Computed values

MnFeCoNi5 [Pmm2] by r2SCAN (remark: doubtful: it includes the strain energy of another functional's geometry) -> heat of formation -0.15 eV atom⁻¹
GePb$_5$Si$_2$ [#8] by r2SCAN -> heat of formation 0.33 eV atom⁻¹
Ge$_4$Mn$_3$Mo [#146] by MACE-MPA-0 (machine-learned potential) -> heat of formation -0.16 eV atom⁻¹
Cd$_3$PtSe$_3$Te [#123] by PBE (remark: doubtful: it includes the strain energy of another functional's geometry) -> heat of formation -0.24 eV atom⁻¹
cubic lead(II) titanate, started as Pmmm by PBEsol -> heat of formation -2.40 eV atom⁻¹; vs measured: PbTiO3 (tetragonal, P4mm): formation enthalpy = -1145.2 kJ/mol, or -2.3738 eV/atom (298 K)
c-trizirconium tetranitride [#220] by MACE-MPA-0 (machine-learned potential) -> heat of formation -1.49 eV atom⁻¹
AsIn$_4$Sb$_3$ [#156] by PET-MAD-S 1.6 (machine-learned potential) -> heat of formation -0.25 eV atom⁻¹
Co$_4$Fe$_3$Ni$_5$ [#47] by MACE-MPA-0 (machine-learned potential) -> heat of formation -0.04 eV atom⁻¹
C$_2$SiTa [#156] by PBE -> heat of formation 0.07 eV atom⁻¹
NbWCN [P3m1] by PBEsol (remark: doubtful: it includes the strain energy of another functional's geometry) -> heat of formation -0.71 eV atom⁻¹
COV$_2$ [#187] by PBE (remark: doubtful) -> heat of formation -1.20 eV atom⁻¹
Mo$_4$P$_6$TaW [#25] by PET-MAD-S 1.6 (machine-learned potential) -> heat of formation -0.68 eV atom⁻¹
CaTiCl5 [C2/c] by LDA (remark: doubtful: it includes the strain energy of another functional's geometry) -> heat of formation -2.09 eV atom⁻¹
Au$_2$CuSn$_3$ [#12] by PBE -> heat of formation -0.14 eV atom⁻¹
AsMn$_3$P$_2$Pd$_3$ [#189] by PBE -> heat of formation -0.32 eV atom⁻¹
CaHfKNbO$_6$ [#216] by PBEsol -> heat of formation -2.99 eV atom⁻¹
Ca$_3$HfO$_7$Ti [#107] by PBEsol -> heat of formation -3.21 eV atom⁻¹
AgCoSn$_8$ [#21] by MACE-MPA-0 (machine-learned potential) -> heat of formation -0.02 eV atom⁻¹
MnP-type nickel monosilicide by r2SCAN (remark: doubtful: it includes the strain energy of another functional's geometry) -> heat of formation -0.47 eV atom⁻¹; vs measured: formation enthalpy = -86.3 kJ/mol, or -0.447 eV/atom
NbPSe$_{10}$Ta$_2$ [#25] by PBE (remark: doubtful: it includes the strain energy of another functional's geometry) -> heat of formation -0.19 eV atom⁻¹
S$_5$Se$_3$Sn$_2$W$_2$ [#8] by rev-vdW-DF2 -> heat of formation -0.43 eV atom⁻¹
C$_5$GeSi$_4$ [#156] by r2SCAN (remark: doubtful: it includes the strain energy of another functional's geometry) -> heat of formation -0.21 eV atom⁻¹
Cd$_2$MgS$_2$Se [#156] by PBE+D3(BJ) -> heat of formation -0.90 eV atom⁻¹
indium(II) telluride [#194] by PBEsol -> heat of formation -0.17 eV atom⁻¹; vs measured: InTe (I4/mcm): formation enthalpy = -17.2 kcal/mol (298 K)
O$_5$SbTa [#47] by LDA (remark: doubtful: it includes the strain energy of another functional's geometry) -> heat of formation -2.34 eV atom⁻¹
InGaTe2 [P-6m2] by MACE-MPA-0+D3(BJ) (machine-learned potential) -> heat of formation -0.29 eV atom⁻¹
AgF$_4$FeLi [#7] by PBE+U -> heat of formation -2.32 eV atom⁻¹
MoS$_2$Se$_2$Ti [#187] by PBE (remark: doubtful: it includes the strain energy of another functional's geometry) -> heat of formation -0.91 eV atom⁻¹
wurtzite GeSi [#186] by PBE+D2 (remark: doubtful: it includes the strain energy of another functional's geometry) -> heat of formation 0.03 eV atom⁻¹
Pb2SSe [P4mm] by r2SCAN (remark: doubtful: it includes the strain energy of another functional's geometry) -> heat of formation -0.67 eV atom⁻¹
BaCa$_4$Si$_3$ [#123] by SevenNet-l3i5 (machine-learned potential) -> heat of formation -0.42 eV atom⁻¹
AlCo$_2$O$_6$V [#146] by r2SCAN (remark: doubtful: it includes the strain energy of another functional's geometry) -> heat of formation -2.14 eV atom⁻¹